Task: estimate the HSE06+D3(BJ) result for a sheet of BiSbSe3 (two layers, parallel, Se over Sb).
Answer: computed Eg (direct) 0.862 eV

Q: What does DFT (PBE) give for RhPt (P4/mmm) (1 + 1 superlattice)?
A: The mean atomic volume is 14.8 A^3/atom.

Q: What does SevenNet-0 (machine-learned potential) give for CrMoN2 (P3m1) (4 + 4 superlattice)?
A: The ΔEf is -0.46 eV per atom.

Q: What does r2SCAN+D3(BJ) give for a two-dimensional (2D) nanosheet of copper monoiodide (two layers, turned 180°, I over a hollow)?
A: The interlayer binding energy of the bilayer is 0.270 J/m^2.

Task: estimate the DFT (PBEsol) result for SrPdPt (Imma) (1 + 1 superlattice) (remark: doubtful: it includes the strain energy of another functional's geometry).
Answer: ΔEf -0.72 eV per atom

Task: estimate the PBE+D3(BJ) result for WVSeSTe2 (P3m1) (1 + 1 superlattice).
Answer: magnetic moment per atom 0.14 Bohr magnetons per atom

Task: estimate the DFT (PBEsol) result for cubic perovskite CsCdBr3 (Pm-3m).
Answer: mean atomic volume 33.0 A^3/atom
As measured, it has a volume of 30.28 Å³/atom (diffraction).

Q: What does DFT (PBEsol) give for MnPdNi2 (I-4m2) (remark: not the ground state)?
A: The magnetic moment per atom is 1.19 Bohr magnetons per atom.